Simulation summary

PET-OMat-S (machine-learned potential) gives Mg$_{2}$CoZn$_{3}$ (#166) a cell volume per atom of 15.4 Å³ per atom. HSE06 gives Ta$_{4}$WV (#123) a cell volume per atom of 16.9 Å³ per atom. HSE06 gives Ti2Pd2Ni2InAl (P-4m2) a cell volume per atom of 14.5 Å³ per atom. SG4 gives Ti$_{3}$As$_{4}$ (#220) a cell volume per atom of 16.3 Å³ per atom. When RuAl (Pm-3m) is measured, the volume is 13.39 Å³/atom (diffraction). LDA predicts that B2 ruthenium aluminide (#221) has a cell volume per atom of 12.9 Å³ per atom. HSE06+D3 gives beryllium selenide (BeSe) (#129) (ε_[100] = -1%, uniaxial) a cell volume per atom of 18.5 Å³ per atom. PBEsol predicts that Y$_{4}$CuZn$_{2}$Al (#166) has a cell volume per atom of 21.6 Å³ per atom. LDA gives MoCuAl4 (R-3m) a cell volume per atom of 16.3 Å³ per atom. r2SCAN gives Au$_{5}$Ag (#65) (ε_[010] = +1%, uniaxial) a cell volume per atom of 17.5 Å³ per atom. PBEsol+D3 predicts that PbHg$_{2}$ZnTe$_{4}$ (#25) has a cell volume per atom of 34.8 Å³ per atom. r2SCAN predicts that LiBa2CuAs2 (P-6m2) has a cell volume per atom of 26.0 Å³ per atom. LDA predicts that V2S3 (R-3c) (at 6 GPa) has a cell volume per atom of 14.1 Å³ per atom.